1. Tb2RuS4 (space group Pbam): DFT (r2SCAN) average volume per atom 20 A^3/atom
2. rhombohedral stannous chloride (SnCl<sub>2</sub>) (space group R-3, no. 148): r²SCAN+rVV10 average volume per atom 36 A^3/atom [measured: SnCl2 (Pnma): volume = 26.49 Å³/atom (diffraction)]
3. orthorhombic UOsB<sub>4</sub> (uranium osmium boride) (space group Pbam, no. 55): DFT (r2SCAN) average volume per atom 10 A^3/atom
4. cubic sodium thioantimonate: r²SCAN+rVV10 average volume per atom 22 A^3/atom [measured: Na3SbS4 (P-421c): volume = 23.39 Å³/atom (diffraction)]
5. triclinic Tl<sub>3</sub>TaSe<sub>6</sub> (thallium tantalum selenide) (space group P1, no. 1): DFT (r2SCAN) average volume per atom 32 A^3/atom
6. tetragonal La<sub>3</sub>TiVN<sub>6</sub> (lanthanum titanium vanadium nitride) (space group I4mm, no. 107), nonmagnetic calculation: DFT (PBE) average volume per atom 14 A^3/atom
7. Na4Fe3O8 (space group R-3m): r²SCAN+U average volume per atom 11 A^3/atom
8. monoclinic Cs<sub>2</sub>KNiO<sub>3</sub> (cesium potassium nickel oxide) (space group P2<sub>1</sub>/m, no. 11): DFT (r2SCAN) average volume per atom 24 A^3/atom
9. triclinic InPO<sub>4</sub>·H<sub>2</sub>O (space group P-1, no. 2): DFT (PBE) average volume per atom 11 A^3/atom [measured: volume = 10.28 Å³/atom (diffraction)]
10. cubic Cu<sub>2</sub>ZnO<sub>4</sub> (copper zinc oxide) (space group Fd-3m, no. 227), nonmagnetic calculation: DFT (r2SCAN) average volume per atom 10 A^3/atom
11. rhombohedral LiBeNiCo<sub>3</sub>O<sub>8</sub> (space group R3m, no. 160), nonmagnetic calculation: r²SCAN+U average volume per atom 8 A^3/atom
12. trigonal NiCuAl<sub>3</sub> intermetallic (space group P3m1, no. 156): DFT (PBEsol) average volume per atom 14 A^3/atom